DFT results

At the rVV10 level, Hf2S3Se (Pm) (remark: without LO-TO splitting) shows an ω_max(Γ) of 311 1/cm. At the GGA-PBEsol level, BeHgGeTe4 (I-4) (remark: without LO-TO splitting) shows an ω_max(Γ) of 453 1/cm. At the HSE06 level, La2Ru2GeSi (P4mm) (at 6 GPa) (remark: without LO-TO splitting) shows an ω_max(Γ) of 366 1/cm. According to rVV10, SnZrSe3Te (P3m1) (remark: without LO-TO splitting) has an ω_max(Γ) of 231 1/cm. According to r²SCAN, BaMoO4 (Cmcm) (remark: without LO-TO splitting) has an ω_max(Γ) of 911 1/cm. In experiments on BaMoO4 (I41/a), the highest zone-centre phonon is 892 cm⁻¹ (spontaneous Raman). At the PET-OMAD-S (machine-learned potential) level, ScZrW4 (F-43m) (remark: without LO-TO splitting) shows an ω_max(Γ) of 262 1/cm. At the GGA-PBEsol level, TlSnI3 (R-3) (remark: without LO-TO splitting) shows an ω_max(Γ) of 116 1/cm. At the GGA-PBEsol level, Cu2ZnSnS4 (I-42m) ([100] axis strained uniaxially by +1.5%) (remark: without LO-TO splitting) shows an ω_max(Γ) of 341 1/cm. In experiments on unstrained Cu2ZnSnS4 (I-4), the highest zone-centre phonon is 352 cm⁻¹ (single crystal, polarised Raman scattering).